Computed values

hexagonal zinc telluride [P6₃mc, hexagonal], (112̄0) facet, 10.9 Å film by HSE06 → calculated bandgap 2.69 eV; vs lab value: ZnTe (P63mc): optical gap = 3.13 eV (nanostructure, 1.5 nm, (11-20) face, UV-Vis absorption)
ordered Al₀.₂₅Ga₀.₇₅P₀.₂₅As₀.₅Sb₀.₂₅ [P1, triclinic] by HSE06 → calculated widest DOS gap near the Fermi level EF 1.257 eV, calculated HOMO-LUMO energy gap ΔEHL 1.257 eV
SnCdNa₂S₄ [I4̄2m, tetragonal], (001) facet, 6.6 Å film by PBE (remark: doubtful: it includes the strain energy of another functional's geometry) → surface energy σ 0.55 J m-2
SnMg₂Br₆ [C2/m, monoclinic], two-dimensional crystal, 1 layer by PBEsol+D3 → E_vac − E_CBM 3.51 eV
4H-silicon carbide, neutral vacant C site (site 2 of 2), 32-atom cell, C-rich by PBEsol (remark: doubtful: it includes the strain energy of another functional's geometry) → energy of formation 3.87 eV
titanium diselenide, neutral Se on the Ti site in a sheet, 36-atom cell by PBEsol → vertical height h between the lowest and highest atoms 3.140 Å, average outward displacement of the defect's nearest neighbors 0.038 Å, largest host-atom relaxation distance 0.067 Å
ordered In₀.₅Ga₀.₅N [R3̄m, rhombohedral], (101̄0) facet, 4.6 Å film by PBE → average nearest-neighbor distance ⟨dNN⟩ 1.993 Å, distance between the top and bottom atomic planes of the slab 4.550 Å, shortest nearest-neighbor distance 1.794 Å
GeSc₂SeTe₃ [Imm2, orthorhombic], (010) facet, 5.7 Å film by HSEsol → valence band maximum below the vacuum level 4.85 eV
chromium niobate [I4̄m2, tetragonal] by PBEsol → density of electronic states g(E) within roughly 0.4 eV on either side of the Fermi level 0.128 states/eV per atom, electron spin polarization in an energy window around EF 65.92 %, highest spin moment of any atom 2.362 μB
GaAl₂In₃S₃Se₃, two-dimensional crystal by PBE0@PBE (remark: doubtful) → valence band maximum below the vacuum level 6.53 eV
ZnKAs [P6₃/mmc, hexagonal], neutral vacant As site, 24-atom cell by HSE06 (remark: doubtful: the step to a band edge, which was taken from another method's bands, may not hold here) → calculated HOMO-LUMO energy gap ΔEHL 0.000 eV
SnGe2S3 [P3m1], (11-20) surface, 5.8 Å film by HSE06 → valence band maximum below the vacuum level 4.62 eV
Na5Cl4Br [R-3m], neutral Cl vacancy (site 1 of 2), 30-atom cell by PBEsol → total spin moment ms of the cell 1 μB, highest spin moment of any atom 0.015 μB
ordered PtSSe₀.₅Te₀.₅ [Cm, monoclinic], (010) facet, 7.5 Å film by PBE → density of electronic states g(E) within roughly 0.2 eV on either side of the Fermi level 0.556 states/eV per atom
Pt3NiAl6 [P3m1], (11-20) surface, 6.2 Å film by PBE (remark: doubtful) → density of electronic states g(E) within roughly 0.2 eV on either side of the Fermi level 0.443 states/eV per atom
ordered W₀.₅Mo₀.₅Si₂ [C2/m, monoclinic] by PBE (remark: doubtful: it includes the strain energy of another functional's geometry) → enthalpy of formation -0.37 eV per atom
PdCo₃ [P6̄m2, hexagonal], Pt-on-Pd substitution, 11.1% Pt by PBEsol → density of electronic states g(E) within roughly 0.4 eV on either side of the Fermi level 0.988 states/eV per atom, electron spin polarization in an energy window around EF -59.92 %, total spin moment ms of the cell 47.95 μB, highest spin moment of any atom 1.737 μB
gallium oxide [R3̄, rhombohedral], (112̄0) facet, 10.2 Å film by RPBE (remark: doubtful: it includes the strain energy of another functional's geometry) → surface energy σ 0.88 J m-2
gamma-SnF2 [P41212], (001) surface, 10.3 Å film by HSE06 (remark: doubtful: the step to a band edge, which was taken from another method's bands, may not hold here) → calculated min. direct gap 3.974 eV
ordered W₀.₅Mo₀.₅O₃ [P4/nmm, tetragonal], neutral vacant O site (next to 1 Mo), 32-atom cell, from the pure elements by PBE (remark: doubtful: it includes the strain energy of another functional's geometry) → energy of formation 2.20 eV
Si3Ge2Sn [Imm2], (100) surface, 6.1 Å film, hydrogen-capped by PBE → distance between the slab's top and bottom atomic planes, not counting H 4.155 Å, minimum pair distance r_min (H atoms omitted) 2.357 Å
Ti₂Hf, (100)-cut slab, about 7 Å thick ({111} on the underlying cubic axes) by r2SCAN → work function 4.55 eV
6R-calcium disilicide, Al-on-Si substitution (site 1 of 2), 1 in 16 by PET-OMat-S (machine-learned potential) → ΔE_sub 0.28 eV
Ga2AlPAs2 [P3m1], neutral Ga-on-As antisite (next to 4 Ga), 24-atom cell, from the pure elements by PBEsol (remark: doubtful) → energy of formation 1.70 eV
Ga₃As₂Sb [Imm2, orthorhombic] by PBEsol → a-axis lattice constant 4.113 Å, b 12.33 Å, c lattice constant 5.806 Å, mass density 5.425 g/cm^3, average nearest-neighbor distance ⟨dNN⟩ 2.480 Å, shortest nearest-neighbor distance 2.455 Å
ordered Sn₀.₅Ge₀.₅SSe [Pm, monoclinic] by LDA (remark: doubtful: it includes the strain energy of another functional's geometry) → enthalpy of formation -0.30 eV per atom
Ni₃GeSi₂ [Pmmn, orthorhombic], (001) facet, 9.5 Å film by PBE → surface energy σ 1.32 J m-2
TiNbO4 [P-421m] by PBE → density of electronic states g(E) within roughly 0.4 eV on either side of the Fermi level 0.520 states/eV per atom
NbWS2Te2 [P-6m2], In substituting for W, 1 in 4 by r2SCAN+rVV10 → density of electronic states g(E) within roughly 0.4 eV on either side of the Fermi level 0.641 states/eV per atom
Ta3B2 [P4/mbm] by PET-OMat-S (machine-learned potential) → average volume per atom 12.7 Å^3/atom
MoCoGe₂ [P2₁, monoclinic], (100) facet, 14.5 Å film by PET-OMat-S (machine-learned potential) → surface energy σ 1.59 J m-2
cubic aluminum nitride [F4̄3m, cubic], (110) facet, 10.8 Å film by MS2 (remark: doubtful: it includes the strain energy of another functional's geometry) → surface energy σ 2.51 J m-2